Simulation summary

MgCu₂SiSeTe₃ (Cm) was studied in hybrid DFT (HSE06), where its a-axis lattice constant equals 8.527 Å, its lattice parameter b equals 8.567 Å, its cell length c equals 7.153 Å, its ρ_calc equals 5.024 g/cm³, its average nearest-neighbour interatomic distance equals 2.469 Å and its angle between the a and c axes of the conventional cell equals 125.8 degrees.

PtAl₄ (I4/mmm) was studied in DFT-PBEsol, where its mean atomic volume equals 15.5 Å3/atom.

Within DFT (LDA), PtGaGe (F-43m) is found to have a formation energy from the elements of -0.51 eV atom⁻¹.

HfZrRu2Sb2 (P-4m2) (+1.2% uniaxial strain along [110]) was studied in LAK, where its mean atomic volume equals 21.7 Å3/atom.

InGaAl2N4 (I-4) (-1.5% biaxial strain in the (001) plane) was studied in hybrid DFT (HSE06), where its computed minimum vertical band gap equals 3.380 eV.

MnPd2In (Fm-3m) was studied in LAK, where its mean density of states in a window of roughly ±0.2 eV centred on E_F equals 0.412 states/eV per atom, its mean Fermi speed equals 8.730 10⁵ m/s, its spin polarization near E_F equals -15.43 % and its maximum site-projected spin moment equals 4.261 Bohr magnetons. When MnPd2In (Fm-3m) is measured, the ordered moment is 4.3 μB (cubic, for Mn, 4.2 K).

Within BEEF-vdW, Ti₄NiZn (P4/mmm) is found to have a mean density of states in a window of roughly ±0.4 eV centred on E_F of 0.898 states/eV per atom.

LaY3O4F4 (I4mm) was studied in DFT-PBEsol, where its mean atomic volume equals 13.8 Å3/atom.

Hf2Ta3WC6 (P-3m1) was studied in HISS+SOC, where its mean density of states in a window of roughly ±0.4 eV centred on E_F equals 0.236 states/eV per atom.

TiMoC (R-3m) (lattice parameters set to TiNbC values) was studied in DFT-PBEsol, where its mean density of states in a window of roughly ±0.2 eV centred on E_F equals 0.909 states/eV per atom, its unscreened plasma energy averaged over polarisation directions equals 2.987 eV, its Drude plasma frequency for light polarized in the basal plane equals 3.310 eV, its unscreened plasma frequency along c equals 2.206 eV, its (ρλ)_avg over directions equals 13.40 10⁻¹⁶ Ω m² and its basal-plane ρλ equals 11.32 10⁻¹⁶ Ω m².

Within OFR2, Sr2GaTaO6 (C2/m) is found to have a computed electronic band gap of 4.15 eV.

La₂MgCd (P4/mmm) was studied in TM, where its mean atomic volume equals 29.7 Å3/atom.

Li₄ZnAs₂ (R-3m) was studied in DFT (r2SCAN), where its mean atomic volume equals 19.7 Å3/atom.

SnSbSe (Pmn2₁) was studied in DFT-PBEsol, where its bulk elastic modulus equals 44 GPa.

Within r2SCAN+D3(BJ), Nb₂SeS₃ (Cm) is found to have a mean density of states in a window of roughly ±0.4 eV centred on E_F of 0.627 states/eV per atom and an ω_max(Γ) of the simulation cell of 387.6 cm^-1.

Within PET-MAD-S 1.6 (machine-learned potential), SrHgSn (P6₃mc) is found to have a min. optical phonon freq. at Γ (imag. as negative) of 52.14 cm^-1.

silver gallium selenide (P-4m2) was studied in DFT (r2SCAN), where its a-axis lattice constant equals 3.953 Å, its cell length c equals 6.351 Å, its ρ_calc equals 5.614 g/cm³, its average nearest-neighbour interatomic distance equals 2.488 Å, its min. Ag–1NN distance equals 2.638 Å and its longest center-to-vertex distance in the Ag coordination polyhedron equals 2.638 Å. Measurements on AgGaSe2 (chalcopyrite, I-42d) find a density of 5.84 g/cm³ (X-ray).

Within DFT-PBEsol, FeAu (P4/nmm) is found to have a mean density of states in a window of roughly ±0.2 eV centred on E_F of 0.712 states/eV per atom, a mean Fermi speed of 4.131 10⁵ m/s, a spin polarization near E_F of -53.20 % and a maximum site-projected spin moment of 2.667 Bohr magnetons. In experiments on FeAu (P4/mmm), the ordered moment is 2.5 μB (film, for Fe).

TaNbWAg₃ (Pm) was studied in LAK (remark: doubtful: it includes the strain energy of another functional's geometry), where its formation energy from the elements equals 0.66 eV atom⁻¹.

Rb₂Ga₂SeTe₃ (C2) was studied in PBE0+SOC, where its computed minimum vertical band gap equals 2.760 eV.

RuCo₂Ni₂ (R-3m) ((0001)-plane biaxial strain: -0.8%) was studied in SCAN+rVV10, where its magnetic moment equals 1.00 μB/atom.

C15 TiCo2 (Fd-3m) was studied in WC, where its mean density of states in a window of roughly ±0.2 eV centred on E_F equals 1.388 states/eV per atom.

VMo₂S₅Se (P3m1) was studied in DFT (r2SCAN), where its magnetic moment equals 0.10 μB/atom.

Cs₂NaLiMn₂Te₄ (C222) was studied in DFT (r2SCAN) (remark: not the ground state; doubtful), where its m_e* equals 1.23 m_0.